First-principles data

tetragonal Ga2InPSb2 (I-4m2, #119) by r²SCANh -> calculated lowest direct bandgap 0.729 eV
cubic boron nitride (F-43m, #216), ε_[001] = +1%, uniaxial by non-SCC DFTB (tight binding) -> calculated lowest direct bandgap 8.808 eV [lab value: BN (hexagonal (h-BN), P63/mmc): smallest direct gap 6.45 eV (film, doped, 300 K, photocurrent excitation spectroscopy)]
Cs3AuBr2 (I4/mmm), on the lattice of Cs3AuI2 by HSE06 hybrid DFT -> calculated lowest direct bandgap 3.431 eV
Ca4NAsTe (Cmcm) by vdW-DF-cx -> calculated lowest direct bandgap 1.043 eV
monoclinic C2Br4S2 (P2_1/c, #14), lattice parameters set to C2Cl4S2 values by GW (G0W0 from PBEsol) -> calculated lowest direct bandgap 3.830 eV
monoclinic ordered InBr2I0.5Cl0.5 (Cm, #8), lattice parameters set to Sc2Br4ICl values by HSE06+D3 -> calculated lowest direct bandgap 3.500 eV
trigonal PtZr2S4Se2 (P3m1, #156) by DD-r²SCANH -> calculated lowest direct bandgap 1.624 eV
rhombohedral HfTeHBr (R3m, #160) by rev-vdW-DF2 -> calculated lowest direct bandgap 1.755 eV
tetragonal AlCu2BSe4 (I-4, #82) by B3LYP -> calculated lowest direct bandgap 2.973 eV
monoclinic Sn2CdBaSe4 (C2/m, #12) by DFT-LDA -> calculated lowest direct bandgap 0.936 eV
rhombohedral NbScCa2O6 (R-3, #148) by HSE06 hybrid DFT -> calculated lowest direct bandgap 4.944 eV
RbIBr2 (R-3m) by HSE06 hybrid DFT -> calculated lowest direct bandgap 3.259 eV, directional harmonic mean hole mass ⟨1/mh*⟩⁻¹ 1.464 mₑ, Hill shear modulus 2.06 GPa, E_VRH 5.71 GPa, second-order elastic constant C11 11.27 GPa, second-order elastic constant C12 8.77 GPa
BaSrAgBi (F-43m), +3% biaxial strain in the (111) plane by r2SCAN meta-GGA -> calculated lowest direct bandgap 0.632 eV
orthorhombic AlB3P2As2 (Cmm2, #35), lattice parameters set to AlB3P2Sb2 values by HSE06 hybrid DFT -> calculated lowest direct bandgap 1.356 eV
tetragonal YbCs2Cl4 (I4/mmm, #139), under 3 GPa pressure by GGA-PBEsol -> calculated lowest direct bandgap 0.722 eV
monoclinic ordered CuAlSe0.5S1.5 (C2, #5), ε_[010] = -1%, uniaxial by r2SCAN meta-GGA -> calculated lowest direct bandgap 2.045 eV